First-principles data

Calculations on the quartz-type germanium(IV) oxide(0001) surface (5.8 Å thick film) with PBE0@PBE yield an IP of 9.99 eV. With r²SCAN+rVV10, we obtain for the (001) surface of Ti3CN2 (I4/mmm) (6.4 Å film) (remark: doubtful: it includes the strain energy of another functional's geometry) a surface formation energy of 1.64 J m⁻². Calculations on a film, in (010) orientation, of NiPtGeSi (roughly 12 Å in thickness, outermost Pt sites occupied by Ir) with GGA-PBE yield a nearest-neighbor distance averaged over all atoms of 2.357 Å, a separation of the outermost nuclei along the surface normal of 10.62 Å and a distance from a substituent to the closest unsubstituted atom of the slab of 2.292 Å. Calculations on L12 InLa3 with SevenNet-0 (machine-learned potential) yield a volume per atom of 32.7 Å3/atom. Experimentally, it has a volume of 32.88 Å³/atom (diffraction). Calculations on the (11-20) surface of In3AsSb2 (P3m1) (6.8 Å film) with GGA-PBEsol yield a CBM depth below vacuum of 4.50 eV. Calculations on orthorhombic Zr2HfN4 (No. 74) with PET-MAD-S 1.6 (machine-learned potential) yield a polycrystalline shear wave velocity of 3.663 km s⁻¹ and a θ_D from elastic constants of 513.5 K. Calculations on Al5AsSb4 (Cm) with r²SCAN yield a heat of formation of -0.31 eV per atom. Calculations on monoclinic GeSi2N4 (No. 9) with GGA-PBE yield a mean nearest-neighbour (NN) distance of germanium for a coordination number of 4 of 1.848 Å. With revPBE, we obtain for rhombohedral Ir3WO8 (No. 148) a DOS near E_F (about ±0.4 eV) of 0.317 states/eV per atom. With GGA-PBEsol, we obtain for monoclinic Te2TiO6 (No. 14) (remark: doubtful) an electron effective mass of 1.30 mₑ. Calculations on the trigonal Zn3Cd2MgO6(10-10) surface (No. 157) (5.1 Å thick film) with GGA-PBE yield an IP of 5.75 eV. Calculations on orthorhombic ordered Mg0.75Zn0.25S (No. 65) with GGA-PBEsol yield an electron effective mass of 0.27 mₑ. With r²SCAN+D3(BJ), we obtain for trigonal In5SiGa2Te2Se6 (No. 156) (small pair separation) (remark: doubtful: the reference from which the result counts may be unsound) an E_int of the pair (< 0 for attraction) of -0.661 eV. With GGA-PBE, we obtain for DyLaRu6BC3 (P-6m2) a volume per atom of 13.0 Å3/atom. Calculations on hexagonal GaTe (P63/mmc) with PBE+D3(BJ) yield a lattice constant a of 4.073 Å, a cell parameter along the c axis of 16.66 Å, a calculated density of 5.477 g cm⁻³, a nearest-neighbor distance averaged over all atoms of 2.563 Å and an average layer-to-layer distance of 8.328 Å. In the lab, it shows a = 4.02, c = 16.71 Å (hexagonal, layered). In the lab, GaTe (monoclinic, C2/m) shows a density of 5.44 g/cm³. With GGA-PBEsol, we obtain for the rocksalt zirconium(III) nitride(001) surface (18.2 Å thick film) a nearest-neighbor distance averaged over all atoms of 2.241 Å, a slab thickness between the outermost nuclei of 16.06 Å and a minimum atomic pair distance r_min of 2.150 Å. Calculations on tetragonal NbTiO4 (No. 119) with GGA-PBE yield a volume per atom of 12.6 Å3/atom. With r²SCAN+rVV10, we obtain for a neutral Mo-on-Se antisite (site 3 of 3) in Mo4SSe3Te4 (P3m1) (48-atom cell) (remark: doubtful) a largest local spin magnetic moment μ_spin of 1.430 μB. With r²SCAN, we obtain for the 2H-Si0.5Ge0.5(11-20) surface (hydrogen-terminated film, 9.9 Å thick) a γ (relative to bulk and molecular H2) of 0.245 J m⁻². Calculations on tetragonal AlIn2NSb2 (No. 119) with PET-OMAD-S (machine-learned potential) yield a volume per atom of 25.2 Å3/atom. Calculations on the α-aluminium trifluoride(10-10) surface (5.7 Å thick film) with GGA-PBE yield a CBM depth below vacuum of 3.98 eV. With GFN1-xTB (tight binding), we obtain for a neutral Mo interstitial in Mo2S3Se (P-3m1) (36-atom cell) a calculated energy gap between occupied and unoccupied states of 0.000 eV. Calculations on the (311) face of cubic SrB6 (strontium boride) (No. 221) (5.0 Å thick film) with PET-OMAD-S (machine-learned potential) yield a surface formation energy of 2.25 J m⁻². With PET-OMAD-S (machine-learned potential), we obtain for the rhombohedral ordered Zr0.5Ti0.5Ge(11-20) surface (No. 166) (5.7 Å thick film) a surface formation energy of 1.90 J m⁻².